DFT results

Calculations on In2PAs (P-4m2) with GFN1-xTB (tight binding) yield an average volume per atom of 27.2 Å3/atom.

With r2SCAN, we obtain for Mo6Ni7 (R-3m, rhombohedral) an average volume per atom of 12.6 Å3/atom.

Calculations on C8H12N4 (P-1) (-2.4% uniaxial strain along [001]) with rVV10 yield an average volume per atom of 9.1 Å3/atom. When unstrained C8H12N4 (P-1) is measured, the volume is 9.86 Å³/atom (183 K, diffraction).

Calculations on YZrPt2 (P4/mmm, tetragonal) with SCAN+rVV10 yield an average volume per atom of 19.6 Å3/atom.

With r2SCAN, we obtain for Sn5SiGe6 (P3m1, trigonal) (under biaxial strain of -3% in the (0001) plane) an average volume per atom of 26.2 Å3/atom.

Calculations on In5Ga3Se7S (P3m1, trigonal) (at a pressure of 1.5 GPa) with r2SCAN+D3(BJ) yield an average volume per atom of 26.0 Å3/atom.

With LDA, we obtain for TiMoSi2C4 (P3m1, trigonal) an average volume per atom of 11.5 Å3/atom.

Calculations on Ru2Ge3 (R-3c, rhombohedral) (under biaxial strain of +1% in the (10-10) plane) with MACE-MPA-0 (machine-learned potential) yield an average volume per atom of 17.1 Å3/atom. In the lab, unstrained Ru2Ge3 (Pbcn) shows a volume of 14.68 Å³/atom (diffraction).

With PBEsol, we obtain for RbPbRhF6 (F-43m) an average volume per atom of 14.7 Å3/atom.

Calculations on Ir8Te5S7 (P1, triclinic) (under biaxial strain of -2.4% in the (001) plane) with PET-MAD-S 1.6 (machine-learned potential) yield an average volume per atom of 18.3 Å3/atom.

With r2SCAN, we obtain for In3AlNAs3 (R3m, rhombohedral) an average volume per atom of 23.7 Å3/atom.

With LDA, we obtain for BaSbO3 (Pm-3m, cubic) (at a pressure of 2 GPa) an average volume per atom of 14.4 Å3/atom.

Calculations on WSiO4 (Pmm2, orthorhombic) (Pmm2 chemical order, 40% hetero-pairs) with r2SCAN yield an average volume per atom of 9.8 Å3/atom.

With PBEsol, we obtain for Sr6AsP2At3 (C2/m) (+2% uniaxial strain along [100]) an average volume per atom of 35.4 Å3/atom.

Calculations on Mg2HgZnTe4 (R3m, rhombohedral) with PBEsol yield an average volume per atom of 32.3 Å3/atom.

Calculations on AgAuZnSiTe4 (I-4) with PET-MAD-S 1.6 (machine-learned potential) yield an average volume per atom of 29.6 Å3/atom.

Calculations on epsilon-Fe with r2SCAN+rVV10 yield an average volume per atom of 9.8 Å3/atom. In experiments on Fe (Im-3m), the volume is 11.70 Å³/atom (8 K, diffraction).

Calculations on 2H-TaS2 (under biaxial strain of -0.5% in the (0001) plane) with rVV10 yield an average volume per atom of 19.7 Å3/atom. Experimentally, unstrained TaS2 (P63/mmc) has a volume of 19.18 Å³/atom (diffraction).

Calculations on CaZrO3 (P4/mbm, tetragonal) with HSE06 yield an average volume per atom of 13.2 Å3/atom. As measured, CaZrO3 (Pm-3m) has a volume of 12.99 Å³/atom (diffraction).

With HSE06, we obtain for AgAuNiSn (P3m1) (at 2.5 GPa) an average volume per atom of 17.2 Å3/atom.

Calculations on Sb2Se2Te (R-3m, rhombohedral) (at a pressure of 0.5 GPa) with MACE-MPA-0+D3(BJ) (machine-learned potential) yield an average volume per atom of 27.5 Å3/atom. When Sb2Se2Te (R3m) at ambient pressure is measured, the volume is 28.79 Å³/atom (diffraction).

With SCAN+rVV10, we obtain for Pd3In (Pm-3m, cubic) (under biaxial strain of +3.6% in the (110) plane) an average volume per atom of 16.3 Å3/atom.

With r2SCAN+D4, we obtain for Sb2S3 (P21/m, monoclinic) an average volume per atom of 25.3 Å3/atom. As measured, Sb2S3 (Pnma) has a volume of 24.30 Å³/atom (diffraction).

With HSE06, we obtain for Ag2CdGeSe3Te (Cm, monoclinic) (uniaxially strained by -1% along [100]) an average volume per atom of 27.9 Å3/atom.

Calculations on PbSn2Mg2Te5 (I4mm, tetragonal) with PBEsol yield an average volume per atom of 29.8 Å3/atom.

With PET-MAD-S 1.6 (machine-learned potential), we obtain for RbLiWO4 (P31c) an average volume per atom of 18.0 Å3/atom.

With PET-OMat-S (machine-learned potential), we obtain for Hf5IrIn4 (P4/mmm, tetragonal) an average volume per atom of 20.8 Å3/atom.

With CHGNet 0.3.0 (machine-learned potential), we obtain for Ta3Sn (Pm-3n) (-1% biaxial strain in the (110) plane) an average volume per atom of 18.8 Å3/atom. When unstrained Ta3Sn (Pm-3n) is measured, the volume is 18.36 Å³/atom (diffraction).

Calculations on ferroelectric perovskite CdTiO3 (Pna21, orthorhombic) (under biaxial strain of -0.75% in the (010) plane) with PBEsol yield an average volume per atom of 10.9 Å3/atom. When unstrained CdTiO3 (Pna21) is measured, the volume is 11.03 Å³/atom (diffraction).

Calculations on YAlTa2O8 (I-4, tetragonal) with PBEsol yield an average volume per atom of 10.7 Å3/atom.

Calculations on ZrPtGe2 (P4/nmm) with LDA yield an average volume per atom of 16.6 Å3/atom.

Calculations on Pb2Ge3C (Cm, monoclinic) (at a pressure of 8 GPa) with PBEsol yield an average volume per atom of 21.4 Å3/atom.